Simulation summary

cubic BaO3Ti (under uniaxial strain of -0.5% in the [110] direction) was studied in DFT-LDA, where its calculated direct gap E_g,dir equals 1.809 eV. Experimentally, unstrained BaO3Ti (Pm-3m) has a band gap of 3.41 eV (thermal gap from high-temperature equilibrium conductivity (above 600 C), conductivity minimum vs PO2).

Hf2O9Pb3Zr (No. 164) was studied in MACE-MPA-0 (machine-learned potential), where its lowest Γ-point phonon frequency excluding acoustic modes (imaginary reported as negative) equals -126.2 cm-1.

Al4Cu (No. 12) (10 GPa) was studied in GGA-PBE, where its average volume per atom equals 14.1 Å³ per atom.

hexagonal MnTe (under uniaxial strain of -4.5% in the [0001] direction) was studied in GGA-PBE, where its avg. transverse strain ε_T equals 1.407 %.

Within LAK, C7Sn (No. 215) (in the GeC7 lattice) is found to have an electron effective mass of 0.43 m_0.

Within GGA-PBEsol, FePt (No. 221) (remark: not the ground state) is found to have a mean density of states in a window of roughly ±0.2 eV centred on E_F of 1.402 states/eV per atom, an average electron speed at the Fermi level of 3.051 10⁵ m/s, a spin polarisation near the Fermi level of -82.31 % and a maximum site-projected spin moment of 3.022 Bohr magnetons. Measurements on FePt (chemically ordered) find an ordered moment of 2.8 μB (for Fe, neutron diffraction).

Within SevenNet-0 (machine-learned potential), C40 CrSi2 (under biaxial strain of -0.75% in the (0001) plane) (remark: without LO-TO splitting) is found to have an ω_max(Γ) of 354 cm-1. Measurements on unstrained CrSi2 (P6422) find a highest zone-centre phonon of 456 cm⁻¹ (single crystal, 295 K, circularly polarised Raman).

ordered CuCl0.25I0.75 (No. 8) (1 GPa) was studied in GGA-PBEsol, where its calculated direct gap E_g,dir equals 0.787 eV.

MoO12S3 (No. 148) was studied in GGA-PBE, where its electron effective mass equals 1.25 m_0.

Within GGA-PBE, InGaAl4N6 (P3m1) is found to have a length of lattice vector a of 3.209 Å, a cell parameter along the c axis of 15.70 Å, a ρ of 4.467 g cm⁻³ and a nearest-neighbor distance averaged over all atoms of 1.926 Å.

VZn3 (No. 221) (under biaxial strain of -1.5% in the (001) plane) was studied in GGA-PBEsol, where its mean density of states in a window of roughly ±0.2 eV centred on E_F equals 0.491 states/eV per atom and its average electron speed at the Fermi level equals 3.594 10⁵ m/s.

Within PBE+U, Co2Li3Na11O9 (No. 143) is found to have a calculated lowest unoccupied minus highest occupied band energy on the Brillouin-zone sampling grid (can exceed the band gap, 0 if smaller than 0.1 eV) of 1.22 eV.

CMo2N3Ti2 (No. 160) was studied in PET-OMAD-S (machine-learned potential), where its arithmetic mean of the Voigt and Reuss shear moduli equals 135.9 GPa, its aggregate Young's modulus Y (VRH) equals 351.6 GPa, its elastic stiffness constant C11 equals 446.2 GPa, its elastic stiffness constant C12 equals 183.3 GPa, its elastic stiffness constant C13 equals 220.5 GPa and its elastic stiffness constant C33 equals 414.3 GPa.

orthorhombic CaCl2 (No. 58) was studied in GGA-PBE, where its length of lattice vector a equals 6.401 Å, its lattice parameter b equals 6.502 Å, its cell parameter along the c axis equals 4.196 Å, its ρ equals 2.111 g cm⁻³, its nearest-neighbor distance averaged over all atoms equals 2.761 Å and its minimum first-shell distance around Cl equals 2.761 Å. As measured, CaCl2 (Pnnm) has a = 6.261, b = 6.429, c = 4.167 Å (298 K, X-ray powder diffraction, on the paper's own axes) and a density of 2.15 g/cm³ (hydrophilite).

Within r²SCAN, N5Nb4Ti (No. 139) (under biaxial strain of -0.5% in the (100) plane) is found to have an average volume per atom of 10.4 Å³ per atom.

Within DFT-LDA, ordered Si0.5Ge0.5 (No. 164) is found to have an arithmetic mean of the Voigt and Reuss shear moduli of 55.44 GPa, an aggregate Young's modulus Y (VRH) of 135.8 GPa, an elastic stiffness constant C11 of 165.2 GPa, an elastic stiffness constant C12 of 47.74 GPa, an elastic stiffness constant C13 of 30.82 GPa and an elastic stiffness constant C33 of 190.2 GPa.

NASICON-type O12P3RbSn2 was studied in GGA-PBEsol, where its average volume per atom equals 13.5 Å³ per atom. In experiments on it, the volume is 13.39 Å³/atom (293 K, diffraction).

Within GGA-PBE, rock-salt CTa is found to have a length of lattice vector a of 4.477 Å, a ρ of 14.28 g cm⁻³ and a nearest-neighbor distance averaged over all atoms of 2.239 Å. In experiments on it, a = 4.455 Å and the density is 14.5 g/cm³ (fcc).

Within MS2, fct CoPt (remark: doubtful: it includes the strain energy of another functional's geometry) is found to have a formation energy of -0.22 eV per atom.

Within DFT-LDA, GeInScTe4 (No. 119) is found to have a formation energy of -0.46 eV per atom.

Within r²SCAN, CuMg2 (No. 70) is found to have a mean density of states in a window of roughly ±0.4 eV centred on E_F of 0.310 states/eV per atom.

O6PbSnSr2 (No. 87) was studied in GGA-PBE, where its calculated band gap equals 0.71 eV.

InBNSb (P3m1) was studied in r2SCAN+rVV10 (remark: doubtful: it includes the strain energy of another functional's geometry), where its formation energy equals 0.56 eV per atom.

Within LAK, CaF2-type NiSi2 (under uniaxial strain of -1.2% in the [001] direction) is found to have a mean density of states in a window of roughly ±0.2 eV centred on E_F of 0.271 states/eV per atom, an average electron speed at the Fermi level of 6.655 10⁵ m/s, a strain energy of 0.379 meV/atom and a uniaxial stress (tension positive) of -0.986 GPa.

ordered Hf0.25Zr0.5Ti0.25O2 (No. 6) (shear strain of +2.4% between the [010] and [100] directions) was studied in HSE, where its calculated band gap equals 3.88 eV.

Within PET-MAD-S 1.6 (machine-learned potential), CGa2S (No. 156) (remark: without LO-TO splitting) is found to have an ω_max(Γ) of 643 cm-1.

Co2GePt (No. 225) was studied in GGA-PBEsol, where its calculated band gap equals 0.00 eV.

Within PW91, Ga5TiV (No. 26) (+2% biaxial (010) strain at constant perpendicular cell length) is found to have a mean density of states in a window of roughly ±0.4 eV centred on E_F of 0.520 states/eV per atom.

Within PBE+U, ilmenite NiTiO3 (R-3) is found to have a magnetic moment of 0.40 Bohr magnetons per atom. As measured, NiTiO3 (R-3) has a saturation moment per atom of 0.446 μB (in a saturating field, 1.5 K, pulsed-field magnetisation).

Al2NiRu (No. 123) (under biaxial strain of +3% in the (001) plane) was studied in GGA-PBEsol, where its average volume per atom equals 13.0 Å³ per atom.

Within HSE06@PBE, ordered Mg0.75Cd0.25O (No. 221) (under biaxial strain of +2% in the (001) plane) is found to have a calculated direct gap E_g,dir of 4.511 eV.

cubic Na3SbSe4 (No. 217) was studied in MACE-MPA-0 (machine-learned potential), where its lowest Γ-point phonon frequency excluding acoustic modes (imaginary reported as negative) equals 57.65 cm-1.